At the r²SCAN level, tantalum niobium tungsten carbide (TaNbWC3) (No. 156) (-2.25% axial strain in the [0001] direction) shows a mean strain normal to the load axis of 0.677 %.

According to r2SCAN+D3(BJ), BiSbTe3 (P3m1) (at 0.5 GPa) has a unit-cell parameter a of 4.324 Å, a lattice parameter c of 30.80 Å, a calculated density of 7.128 g/cm³, a ⟨d_NN⟩ of 3.058 Å, a shortest Sb nearest-neighbour distance of 3.003 Å and a d_max from Sb to its first coordination shell of 3.163 Å.

According to PBEsol, potassium scandium hafnium oxide (KScHf2O6) (No. 38) has a calculated smallest valence-to-conduction band gap at the same k-point of 3.710 eV.

According to MACE-MPA-0 (machine-learned potential), lithium cobalt boride (LiCo6B4) (No. 187) (remark: without LO-TO splitting) has a highest optical phonon frequency at Γ of 567 cm⁻¹.

Measurements on RbBr (Fm-3m) find a static permittivity of 4.8. According to LDA, RbBr (Pm-3m) has a static k value of 6.8.

At the HSE06@PBE level, thallium magnesium zinc hydride (Tl2MgZnH6) (No. 225) shows a calculated smallest valence-to-conduction band gap at the same k-point of 1.772 eV.

At the PBE level, Si4Ge3C (No. 215) (+1.5% (001) biaxial strain) shows a total DOS at the Fermi energy of 0.046 states/eV per atom.

According to revTPSS, calcium lanthanum copper oxide (CaLa2Cu2O6) (No. 139) has a D(E) averaged from about 0.4 eV below to about 0.4 eV above E_F of 0.148 states/eV per atom.

At the LDA level, Mo4SeS7 (No. 8) shows a reciprocal of the direction-averaged inverse hole effective mass of 0.730 m0.

According to rSCAN, FePdNiPt (P4/mmm) has a magnetization M of 1.19 μ_B/atom.

According to PBE, scandium aluminum nitride (ScAlN2) (No. 156) has a volume per atom of 12.6 Å³ per atom.

According to PBE+D3(BJ), Ga2SeS (No. 187) has a minimum optical phonon frequency ω_min at the Γ point (imaginary modes negative) of 21.21 cm⁻¹.

At the PBE level, the Au-Cu-Sn compound AuCu3Sn4 (No. 10) shows a shortest Au nearest-neighbour distance of 2.611 Å and a d_max from Au to its first coordination shell of 2.863 Å.

According to MACE-MPA-0 (machine-learned potential), hafnium tantalum vanadium silicide (HfTaVSi6) (No. 3) has a minimum optical phonon frequency ω_min at the Γ point (imaginary modes negative) of 114.4 cm⁻¹.

According to optB88-vdW, hafnium titanium sulfide (Hf2TiS6) (No. 164) (-0.8% (0001) biaxial strain) has a reciprocal of the direction-averaged inverse hole effective mass of 0.577 m0.

According to RPBE, a 2D sheet of hafnium vanadium sulfide (HfVS4) (biaxial in-plane strain ε = +1%) has a WF of 6.04 eV.

According to revPBE, lutetium aluminum tantalum oxide (LuAlTa2O8) (No. 3) has a formation enthalpy of -2.91 eV/atom.

At the PBEsol level, InScN2 (P-4m2) (+1% biaxial strain in the (001) plane, other dimensions held) shows a calculated energy gap of 1.20 eV.

At the AM05 level, indium gallium zinc oxide (InGaZnO4) (No. 160) (-1% axial strain in the [11-20] direction) shows an energy difference ΔE with respect to the unstrained lattice of 0.533 meV per atom and a tension-positive uniaxial stress of -1.438 GPa.

According to LDA, MgSiO3 (C2/m) (-3% biaxial strain in the (100) plane) has a d_max from Si to its first coordination shell of 1.677 Å and a strain perpendicular to the (100) plane of 3.247 %.

Experimentally, unstrained NiO (rocksalt (cubic), Fm-3m) has a band gap of 4.3 eV. At the HSE06 level, NiO (P42/mmc) (-1% uniaxial strain along [100]) shows a calculated energy gap of 2.27 eV.

At the PBEsol level, corundum-type In2O3 (R-3c) (+3% uniaxial strain along [0001]) (remark: doubtful) shows a reciprocal of the direction-averaged inverse hole effective mass of 1.368 m0.

According to PBE+D3(BJ), NbWSe3Te (No. 156) (+1.5% (0001) biaxial strain) has a calculated energy gap of 0.00 eV.

In the lab, AgNbO3 (Pm-3m) shows a = 3.96 Å (cubic Pm-3m, 903 K). In the lab, AgNbO3 (perovskite type) shows a density of 6.782 g/cm³ (X-ray cell volume). At the r²SCAN level, AgNbO3 (Pm-3m) shows a calculated density of 6.647 g/cm³, a ⟨d_NN⟩ of 2.145 Å, a unit-cell parameter a of 3.961 Å and an average distance from the Ag site to its 12 nearest neighbors of 2.801 Å.

According to SevenNet-l3i5+D3(BJ) (machine-learned potential), rubidium tantalum oxide (Rb3TaO8) (No. 121) has a formation enthalpy of -1.49 eV/atom.

According to GFN1-xTB (tight binding), Ga4NPAs2 (No. 160) has a volume per atom of 20.9 Å³ per atom.

According to rev-vdW-DF2, a sheet of PtSSe (remark: without LO-TO splitting) has a highest optical phonon frequency at Γ of 317 cm⁻¹.

According to AM05, lead-tin yellow type I (Pb2SnO4) (No. 135) (under 2 GPa) (remark: doubtful) has a reciprocal of the direction-averaged inverse hole effective mass of 1.217 m0.

According to PET-OMat-S (machine-learned potential), Zr2Fe (I4/mcm) (+1.5% uniaxial strain along [100], other dimensions held) has an energy difference ΔE with respect to the unstrained lattice of 1.916 meV per atom and a tension-positive uniaxial stress of 2.112 GPa.

At the PBEsol level, Os2B3C (No. 31) (under 8 GPa) shows a calculated energy gap of 0.00 eV.

According to LDA, Tl3AsSe2S (No. 8) (-1.6% axial strain in the [001] direction) (remark: doubtful: the gap is so narrow that the bands may be inverted) has a reciprocal of the direction-averaged inverse hole effective mass of 0.247 m0.

According to PBE, the Co-Al compound CoAl3 (No. 123) has a D(E) averaged from about 0.2 eV below to about 0.2 eV above E_F of 0.454 states/eV per atom, a ⟨v_F⟩ of 5.760 10⁵ m/s, a Hill-averaged shear modulus G_H of 28.42 GPa, an E_VRH of 78.28 GPa, a second-order elastic constant C11 of 211.3 GPa and a second-order elastic constant C12 of 70.98 GPa.